Calculated properties

When monoclinic C3Mo2V2 (space group C2/m) is calculated with a learned potential, harmonic, on a structure that the potential relaxed and DFT didn't, the frequency of the softest zone-centre optic mode with a machine-learning interatomic potential (negative when imaginary) is 173 cm^-1, the highest Γ-point phonon frequency without LO-TO splitting (machine-learning potential) is 736 cm^-1, the phonon ω_min over cell-doubling q (ML potential, < 0 if imaginary) is 123 cm^-1, the MLIP minimum phonon frequency ω_min (negative if imaginary, otherwise 0) is 0 cm^-1, the MLIP maximum phonon frequency is 744 cm^-1 and the first moment of the normalised phonon DOS from a machine-learned potential is 408 cm^-1. We ran HSE06 on rhombohedral barium hexafluorostannate (space group R-3) and found that its computed minimum direct band gap is 7.84 eV. When cubic AsBCaPd6 (space group F-43m) is calculated with r2SCAN, the mass per unit volume is 9.19 g/cc, the cohesion energy is 4.36 eV/atom and the Fermi-level density of states is 0.654 per eV per atom. When sulvanite-type copper vanadium telluride is calculated with HSE06, the computed minimum direct band gap is 1.34 eV and the computed E_g (with SOC) is 1.00 eV. We ran r2SCAN on the (001) tetragonal CaP2Si surface (space group P4_12_12) and found that its ionization potential is 5.2 eV. We ran r2SCAN on trigonal SSb2Sn2Te4 (space group P-3m1) and found that its magnetization M is 0.0 μ_B/atom. We ran r2SCAN on La2Cu2Ga (space group Immm) and found that its K_0 is 64 GPa. When tetragonal Co2GaMn (space group P4/mmm) is calculated with r2SCAN, the K_0 is 186 GPa. We ran r2SCAN+rVV10 on rhombohedral DySbTe3 (space group R3m) and found that its mass per unit volume is 6.67 g/cc and its formation energy ΔE_cp relative to the most competing phases is 28 meV/atom. We ran r2SCAN on the (110) cubic Ga2OTi6 surface (space group Fm-3m) and found that its specific surface energy is 2.2 J/m^2. We ran LDA on monoclinic HfOZr2 (space group C2/c) and found that its cell volume per atom is 17 Å³/atom. When the (10-10) surface of Ba24NiZr5O36 (space group P-3) (no spin) is calculated with r2SCAN, the specific surface energy is 0.8 J/m^2. We ran r2SCAN on orthorhombic lutetium vanadate (space group Cmcm) and found that its K_0 is 81 GPa. In the lab, LuVO4 (I41/amd) shows a bulk modulus of 147 GPa (powder, high-pressure X-ray diffraction in methanol-ethanol). When hexagonal HfTa2 (space group P6_3/mmc) is calculated with r2SCAN, the cell volume per atom is 20 Å³/atom. When the (201) surface of CaPtSn (space group Pnma) is calculated with r2SCAN, the specific surface energy is 1.0 J/m^2. When the (20-1) monoclinic dilead trioxide surface (space group P2_1/c) is calculated with r2SCAN, the specific surface energy is 0.5 J/m^2.